{"formula": "Bi4GeSnZn2", "sg": "I-4", "xc": "optB86b-vdW", "density of states within about 0.2 eV of the Fermi level [states/eV per atom]": 0.126}
{"formula": "AgZnZr2", "sg": "P4/mmm", "xc": "LDA (VWN)", "density of states within about 0.2 eV of the Fermi level [states/eV per atom]": 0.974, "mean Fermi velocity [10⁵ m/s]": 3.382}
{"formula": "AsNiTe", "sg": "Pmn21", "case": "on the lattice of NiAsSe", "xc": "GGA-PBEsol", "density of states within about 0.2 eV of the Fermi level [states/eV per atom]": 0.456}
{"formula": "L12 CoNi3", "sg": "Pm-3m", "xc": "LAK", "density of states within about 0.2 eV of the Fermi level [states/eV per atom]": 1.428, "mean Fermi velocity [10⁵ m/s]": 2.243, "spin polarisation near the Fermi level [%]": -85.00, "largest spin moment on one atom [μB]": 2.110, "observed": "CoNi3 (alloy, Fm-3m): ordered moment = 1.9 μB (for Co, neutron diffuse scattering)"}
{"formula": "Heusler GeMnPd2", "sg": "Fm-3m", "xc": "GGA-PBEsol", "density of states within about 0.2 eV of the Fermi level [states/eV per atom]": 0.496, "mean Fermi velocity [10⁵ m/s]": 5.632, "spin polarisation near the Fermi level [%]": -10.41, "largest spin moment on one atom [μB]": 3.841}
{"formula": "AlCuTi2", "sg": "P4/mmm", "case": "on the lattice of Ti2AlAg", "xc": "r²SCAN", "density of states within about 0.2 eV of the Fermi level [states/eV per atom]": 0.586, "mean Fermi velocity [10⁵ m/s]": 4.093, "spin polarisation near the Fermi level [%]": 19.35, "largest spin moment on one atom [μB]": 0.837}
{"formula": "Pd7V", "sg": "I4/mmm", "xc": "GGA-PBEsol", "density of states within about 0.2 eV of the Fermi level [states/eV per atom]": 1.028, "shear modulus (Hill average) [GPa]": 79.90, "Young's modulus (Hill average) [GPa]": 212.8, "elastic constant C11 [GPa]": 275.0, "elastic constant C12 [GPa]": 178.4, "elastic constant C13 [GPa]": 178.9}
{"formula": "Ni2Pt7", "sg": "P-31m", "case": "at 7.5 GPa", "xc": "r²SCAN+rVV10", "density of states within about 0.2 eV of the Fermi level [states/eV per atom]": 0.878, "spin polarisation near the Fermi level [%]": -29.95, "largest spin moment on one atom [μB]": 1.187}
{"formula": "SnPd2Cu", "sg": "Fm-3m", "xc": "DFT-LDA", "density of states within about 0.2 eV of the Fermi level [states/eV per atom]": 0.374, "mean Fermi velocity [10⁵ m/s]": 9.306}
{"formula": "Cu4Si", "sg": "I4/m", "xc": "HISS", "density of states within about 0.2 eV of the Fermi level [states/eV per atom]": 0.162}
{"formula": "Cu3Ir4", "sg": "R3", "xc": "DFT-LDA", "density of states within about 0.2 eV of the Fermi level [states/eV per atom]": 0.977}
{"formula": "SiTiZn", "sg": "Cmcm", "xc": "GGA-PBEsol", "density of states within about 0.2 eV of the Fermi level [states/eV per atom]": 0.644, "shear modulus (Hill average) [GPa]": 60.32, "Young's modulus (Hill average) [GPa]": 154.5, "Drude plasma energy (mean over directions) [eV]": 3.883, "resistivity times mean free path, ρλ (mean over directions) [10⁻¹⁶ Ω m²]": 13.48, "Poisson's ratio (Hill average)": 0.281}
{"formula": "Ag3BiS4", "sg": "I-42m", "xc": "BEEF-vdW", "density of states within about 0.2 eV of the Fermi level [states/eV per atom]": 0.557}
{"formula": "O4Ti3", "sg": "I4/mmm", "xc": "HSE", "density of states within about 0.2 eV of the Fermi level [states/eV per atom]": 0.219}
{"formula": "Zr5TiSn2", "sg": "I4/mmm", "case": "+4.5% shear strain between [001] and [110]", "xc": "GGA-PBEsol", "density of states within about 0.2 eV of the Fermi level [states/eV per atom]": 1.240, "energy relative to the unstrained cell [meV/atom]": 9.857, "shear stress [GPa]": 3.332}
{"formula": "MoSc2Zn5", "sg": "I4mm", "xc": "r²SCAN", "density of states within about 0.2 eV of the Fermi level [states/eV per atom]": 0.673}